Heusler Ni2MnSn
functional: DFT (PBE)
a-axis length: 6.058 angstrom
measured: a = 6.05 Å (L2_1 Heusler, 300 K, powder XRD)

NdGaO3 (space group Pnma)
functional: PBE+D3
highest zone-centre mode frequency (LO/TO splitting included): 657 1/cm

potassium triborate (space group P21/c)
functional: RPBE
enthalpy of formation: -2.30 eV per atom
measured: K2B6O10 (phase not stated): formation enthalpy -1107.4 kcal/mol, or -2.6679 eV/atom (polycrystal, 298 K, solution calorimetry)

Re2C (space group P63/mmc)
functional: r2SCAN+rVV10, corrected for spin-orbit coupling
enthalpy of formation: -0.07 eV per atom